crystal  symmetry  case  method  remark  result  measured
Ga1 In1 La1  P6̄m2  under biaxial strain of -0.75% in the (101̄0) plane  PBE+D4  -  electronic density of states near the Fermi level (within about 0.2 eV) 0.564 states/eV per atom; average vF 4.936 10⁵ m/s  -
AlSb  F-43m  +3% biaxial strain in the (001) plane  PET-MAD-S 1.6 (machine-learned potential)  -  energy difference ΔE with respect to the unstrained lattice 11.91 meV atom⁻¹; mean in-plane stress σ∥ (positive = tensile) 2.186 GPa  -
Co1 Ge1 Ru1 Si1  P4mm  under biaxial strain of -1% in the (110) plane  MACE-MPA-0 (machine-learned potential)  -  average volume per atom 13.0 Å^3/atom  -
Cd3ZnSeTe3  R3m  at 1 GPa  DFT (r2SCAN)  -  a-axis length 4.447 angstrom; cell parameter along the c axis 43.80 angstrom; ρ_calc 5.740 g cm⁻³; average nearest-neighbor distance 2.683 angstrom; smallest first-neighbour distance of tellurium 2.629 angstrom; longest center-to-vertex distance in the Te coordination polyhedron 2.823 angstrom  -
Nb2 O6 Rb1  Fd3̄m  -  PW91  -  electronic density of states near the Fermi level (within about 0.4 eV) 0.554 states/eV per atom  -
Cu1 Se4 W1  P2/m  -  rev-vdW-DF2  -  electronic density of states near the Fermi level (within about 0.2 eV) 0.476 states/eV per atom  -
α′-Ag₃In  -  +1% axial strain in the [001] direction  DFT-PBE  doubtful: the k-mesh, or the interpolation on it, may be too coarse; without LO-TO splitting  maximum zone-center phonon frequency (no LO-TO splitting) 141 cm-1  -
ordered Ga₀.₅Al₀.₅N  Cm  +0.5% axial strain in the [010] direction  MACE-MPA-0+D3(BJ) (machine-learned potential)  -  average volume per atom 11.0 Å^3/atom  -
Sn3 Sr1 Te4  Pm3̄m  -  DFT-PBEsol  -  average volume per atom 33.6 Å^3/atom  -
cubic germanium monotelluride  -  -  DFT-PBEsol  -  arithmetic mean of the Voigt and Reuss shear moduli 45.78 GPa; E_Hill 108.2 GPa; elastic constant C11 174.1 GPa; elastic constant C12 -2.25 GPa; elastic constant C44 28.57 GPa; Poisson's ratio (Hill) 0.181  GeTe (R3m): shear modulus = 20 GPa (resonant ultrasound spectroscopy at room temperature), Poisson's ratio = 0.27 (resonant ultrasound spectroscopy at room temperature); GeTe (rhombohedral, R3m): Young's modulus = 58.5 GPa (ceramic, 300 K, derived from ultrasonic sound velocities)
Nb1 O6 Pb2 Sc1  Amm2  -  MACE-MPA-0 (machine-learned potential)  -  arithmetic mean of the Voigt and Reuss shear moduli 44.27 GPa; E_Hill 114.6 GPa  -
As1 Cu1 Mn1  Pmm2  under biaxial strain of -0.5% in the (001) plane  DFT-PBEsol  -  net magnetic moment μ 0.94 μB/atom  -